DFT results

According to r²SCAN+rVV10 with independent particles and HSE06's gap, where absorption reaches 1 per μm, tetragonal AuCsCl₃ perovskite (space group I4/mmm) (remark: by direct transitions alone, 0.04 eV above the indirect gap) has an optical absorption edge taken at α = 1 μm⁻¹ of 1.03 eV.

At the r²SCAN+rVV10 level, InHgTeCl₃ (space group P2₁/m) (remark: without LO-TO splitting) shows a highest-frequency Γ mode without LO–TO splitting of 272 cm^-1.

At the DFT (PBEsol) level, Li2PdCu2 (space group R-3m) shows an enthalpy of formation of -0.1 eV per atom.

According to DFT (r2SCAN), alpha-CdSO₄ has a V/N of 12 Å^3/atom. Experiment gives it a volume of 12.12 Å³/atom (diffraction).

According to DFT (r2SCAN), Sn₂Pt₂Sr (space group C2/m) has a highest Γ-point phonon frequency without LO–TO splitting of 178 cm^-1, a lowest optic-mode frequency ω_opt,min of 63 cm^-1 and a vibrational frequency of strontium moving in phase with its own copies of 93 cm^-1.

At the hybrid DFT (HSE06) level, RePS (space group Pmn21) shows a calculated E_gap of 0.0 eV.

According to DFT (r2SCAN), Al₃ZrSiC₄ (space group P3m1) has a magnetic moment of 0.0 μB/atom.

According to DFT (r2SCAN), SrRe2O8 (space group P21/c) has a calculated E_gap of 4.6 eV.

According to anisotropic Eliashberg theory in PBEsol, NbTi₂Sc₂C₂N₃ (space group R-3m) has a critical temperature within the anisotropic Migdal–Eliashberg formalism of 2.2 K.

According to DFT (r2SCAN), VNa₃O₄ (space group Pmn2₁) has an ε_inf of 2.56.

At the DFT (PBEsol) level, HgNa (space group I4/mmm) shows a magnetic moment of 0.0 μB/atom.

At the G0W0 from r²SCAN (with r²SCAN's spin-orbit coupling added) level, Cs2P2S6 (space group Immm) shows a smallest direct bandgap in single-shot GW (G₀W₀) with spin–orbit effects of 3.96 eV and a calculated energy of the minimum direct gap above Eg in G₀W₀ with SO coupling of 0.00 eV.

According to PBEsol with the coupling to phonons, Nb₃Hf₂H (space group I-4m2) has a Sommerfeld constant γ of 27.59 mJ/(mol K²).

At the r²SCAN, at 300 K with vibrations level, BiAuNa₂ (space group Cmcm) shows a vibrationally corrected r²SCAN volume at 300 K of 27.59 Å^3/atom.

According to r²SCAN with independent particles and r²SCAN's gap, where absorption reaches 1 per μm, FeSr₂H₆ (space group Fm-3m) (remark: by direct transitions alone, 0.61 eV above the indirect gap) has an optical absorption edge taken at α = 1 μm⁻¹ of 2.47 eV.

According to r²SCAN+rVV10, ZrIn₂S₄Cl₂ (space group C2/m) has an electron effective mass for density of states calculations of 3.11 m₀, a m*e along the lightest axis of 0.82 m₀, a maximum directional electron effective mass of 3.93 m₀, an energy separation to the next conduction band at the CBM of 0.78 eV, a DOS effective mass md* for holes of 1.84 m₀ and a hole effective mass in the lightest direction of 0.39 m₀.

At the vdW-DF-cx level, orthorhombic SiS2 (space group Ibam) shows an enthalpy of formation of -0.7 eV per atom. In the lab, it shows a formation enthalpy of -250 kJ/mol (298 K, thermochemical tables).

According to hybrid DFT (HSE06), BaPbTeO6 (space group P312) has a calculated E_gap of 3.4 eV.

At the DFT (r2SCAN) level, AcB2C2 (space group I4/mcm) shows an enthalpy of formation of -0.4 eV per atom.

At the DFT (r2SCAN) level, Hg₂Na (space group P6/mmm) shows a r2SCAN resistivity of a square wire of width 8 nm at 300 K of 30.0 micro-ohm cm.

At the r²SCAN+rVV10 level, α-SnCsBr₃ shows a total (electronic + ionic) dielectric constant of 61.

According to hybrid DFT (HSE06), GeSb2O6 (space group P312) has a calculated direct band gap of 3.25 eV.

At the DFT (r2SCAN) level, Zn₄N₂Te (space group R3) shows a mass per unit volume of 4.70 g/cc and an atomization energy per atom of 2.67 eV per atom.

At the hybrid DFT (HSE06) level, BiYAg₂S₄ (space group R-3m) shows a calculated direct band gap of 2.04 eV.

At the r²SCAN+rVV10 level, chalcopyrite ZnSiAs2 (space group I-42d) shows a total (electronic + ionic) dielectric constant of 12.

According to DFT (PBEsol), Be₂KBr₃Cl₂ (space group C2) has a V/N of 26 Å^3/atom.

According to r²SCAN+D4, averaged at 300 K, CdSbBr2 (space group P-3m1) has a mean hole effective mass mh* of 0.37 m₀.

At the DFT (r2SCAN) level, SnCaCs₂O₄ (space group Pca2₁) shows an enthalpy of formation of -2.1 eV per atom.

At the DFT (r2SCAN) level, GaBaSiH (space group P3m1) shows a V/N of 21 Å^3/atom. As measured, it has a volume of 21.11 Å³/atom (diffraction).

At the DFT (r2SCAN) level, InBiO₃ (space group R3c) shows a mass per unit volume of 8.52 g/cc, an energy relative to competing phases of 31 meV/atom and an atomization energy per atom of 4.18 eV per atom.

At the DFT (r2SCAN) level, Na2LiF3 (space group C2/m) shows an enthalpy of formation of -3.0 eV per atom.

According to r²SCAN+rVV10, Z-phase NbCrN has an enthalpy of formation of -0.9 eV per atom.